[TM] cubic TaRu4Au (F-43m): volume = 15.3 Å³/atom
[PET-MAD-S 1.6+D3(BJ) (machine-learned potential)] trigonal CsLuZnF6 (P312): volume = 19.3 Å³/atom
[r2SCAN] monoclinic Bi2InS4I (C2/m): volume = 27.7 Å³/atom
[PET-OMat-S+D3(BJ) (machine-learned potential)] triclinic C6H12N2O8 (P-1): volume = 8.8 Å³/atom; vs measured: volume 8.99 Å³/atom (120 K, diffraction)
[r2SCAN] orthorhombic Ba2Pd3P3 (Immm): volume = 20.8 Å³/atom
[PBEsol] hexagonal cesium trichlorocobaltate(II) (CsCoCl3) (P63/mmc): volume = 25.5 Å³/atom; vs measured: volume 27.09 Å³/atom (diffraction)
[PET-MAD-S 1.6 (machine-learned potential)] tetragonal Hf5Te4 (I4/m): volume = 24.2 Å³/atom
[HSE06] hexagonal neptunium phosphide (NpP) (P63/mmc) (remark: doubtful: it relaxed to a cell whose proportions differ from the given one's by over 8%): volume = 25.4 Å³/atom
[r2SCAN] CaTiN2 (I-42d): volume = 14.4 Å³/atom; vs measured: CaTiN2 (Pmmn): volume 13.41 Å³/atom (293 K, diffraction)
[PBEsol] monoclinic FeSbTe (P21/c): volume = 19.7 Å³/atom
[MACE-MPA-0 (machine-learned potential)] rhombohedral In8As3Sb5 (R3m): volume = 33.7 Å³/atom
[r2SCAN+D3(BJ)] CuBi (Pmma): volume = 21.4 Å³/atom
[PBEsol] monoclinic Hf2WCo3AlGe2 (Pm): volume = 14.2 Å³/atom
[HSE06] triclinic NaAgI6 (P-1): volume = 46.6 Å³/atom
[r2SCAN] orthorhombic ZrRuSi (Pnma): volume = 16.1 Å³/atom; vs measured: ZrRuSi (P-62m): volume 15.78 Å³/atom (diffraction)
[PBEsol] monoclinic Ag2CuIn2 (C2/m): volume = 18.1 Å³/atom